| formula | symmetry | case | expt. | functional | remark | net magnetic moment μ [μB/atom] |
|---|---|---|---|---|---|---|
| Br3 Cr1 In1 | P2₁/c, no. 14 | -0.5% equibiaxial strain in (001) | - | rev-vdW-DF2 | - | 0.8 |
| Mn1 Pb1 | P2₁3, no. 198 | - | - | GGA-PBE | - | 1.6 |
| N5 Ta1 Ti2 V1 Zr1 | Imm2, no. 44 | - | - | LDA (VWN) | - | 0.0 |
| rhodochrosite (MnCO3) | R-3c | - | - | LDA+U | - | 0.0 |
| Ni2 O9 Ta2 Zn2 | P3̄c1, no. 165 | - | - | r²SCAN | - | 0.0 |
| Al1 Co1 Ru1 | Cmcm, no. 63 | +3% equibiaxial strain in (001) | - | GGA-PBEsol | - | 0.7 |
| MgMn5O7F | R3m | - | - | r²SCAN | - | 0.9 |
| O6 Ru1 Sr2 Ti1 | P4/mmm, no. 123 | +1.6% equibiaxial strain in (001) | - | TPSS | doubtful | 0.1 |
| FeAl | Pm-3m | +2% biaxial strain in the (110) plane | - | r²SCAN | - | 1.0 |
| Ni2 Pd1 | Immm, no. 71 | +1.5% strain along the [001] axis, no transverse cell relaxation | - | GGA-PBE | - | 0.6 |
| Co₃TeO₆ (cobalt orthotellurate) | R3, no. 146 | - | - | r²SCAN | not the ground state | 0.9 |
| CrGa4 | C2/m | -2% biaxial strain in the (001) plane | - | GGA-PBEsol | - | 0.0 |
| Al1 Co4 Ti3 | Im3̄m, no. 229 | - | - | LDA | - | 0.1 |
| Co2 Nb1 Ni1 | P4/mmm, no. 123 | - | - | r²SCAN | - | 0.2 |
| Na2H4NiSe2O10 | P-1 | +2% biaxial strain in the (100) plane | - | r2SCAN0 | - | 0.1 |
| FeO | I-4m2 | at 4.5 GPa | - | revPBE | - | 0.0 |
| Ni2 Pd1 Pt1 | C2/m, no. 12 | - | - | GGA-PBEsol | - | 0.5 |
| Co1 Ni2 Pd1 | Pmm2, no. 25 | +1.2% equibiaxial strain in (010) | - | GGA-PBEsol | - | 0.9 |
| Fe1 Ni1 | R3̄m, no. 166 | - | Fe0.5Ni0.5 (alloy, Fm-3m): saturation moment per atom 1.69 μB (experimental value quoted from Swartzendruber et al.) | optB86b-vdW | - | 1.5 |
| Mo1 Re1 Te4 | P6̄m2, no. 187 | 3 GPa | - | LDA | doubtful | 0.0 |
| MnBi2Te4 | R-3m | +3% biaxial strain in the (0001) plane | - | r²SCAN | - | 0.7 |
| CrWN2 | P-6m2 | - | - | GGA-PBE | not the ground state | 0.4 |
| SrRuO₃ (monostrontium ruthenate) | Imma, no. 74 | shear strain of +4.5% between the [010] and [100] directions | unstrained SrRuO3 (orthorhombic): saturation moment per atom 0.28 μB (low temperature) | GGA-PBEsol | - | 0.4 |
| Fe1 In1 O3 | P6₃/mmc, no. 194 | -3% equibiaxial strain in (0001) | - | GGA-PBEsol | - | 0.5 |